DFT results

Ta<sub>4</sub>SnC<sub>2</sub>P(11-20) slab (space group #187), 6.5 Å thick layer / HSE06 / calculated band gap E<sub>g</sub>: 0.00 eV
Sr6SeTe5 (space group C2/m) / PBEsol / calculated band gap E<sub>g</sub>: 1.60 eV
Zr3Co2Au (space group P4/mmm) / HSE06 / calculated band gap E<sub>g</sub>: 0.00 eV
GaAl<sub>3</sub>BAs<sub>5</sub>(010) slab (space group #44), 7.7 Å thick layer / HSEsol / calculated band gap E<sub>g</sub>: 1.08 eV
LiFeN (space group #31) / N12 / calculated band gap E<sub>g</sub>: 0.00 eV
PtSi<sub>2</sub>(110) slab (space group #58), 12.3 Å thick layer / HSE12+SOC / calculated band gap E<sub>g</sub>: 0.00 eV
YGeS (space group #139) / vdW-DF3-opt2 / calculated band gap E<sub>g</sub>: 0.00 eV
CoPt<sub>2</sub>Ni<sub>2</sub>Si<sub>4</sub>, (11-20) surface slab, approx. thickness 8 Å, Ir instead of the outermost Co / LDA / calculated band gap E<sub>g</sub>: 0.00 eV
Zr<sub>3</sub>TaS<sub>8</sub> (space group #166), two-dimensional crystal, 2-layer / HSE12 / calculated band gap E<sub>g</sub>: 0.00 eV
Si5CGe4 (space group Cm), (010) surface, 5.6 Å film / HSE06 / calculated band gap E<sub>g</sub>: 0.00 eV
Ca<sub>2</sub>RhAl<sub>3</sub> (space group #194) / HSE06 / calculated band gap E<sub>g</sub>: 0.00 eV
Cd<sub>4</sub>HgTe<sub>5</sub> (space group #8) / HSE06 / calculated band gap E<sub>g</sub>: 1.14 eV; vs experiment: Cd4HgTe5 (alloy, F-43m): band gap 1.05 eV (300 K, optical transmission)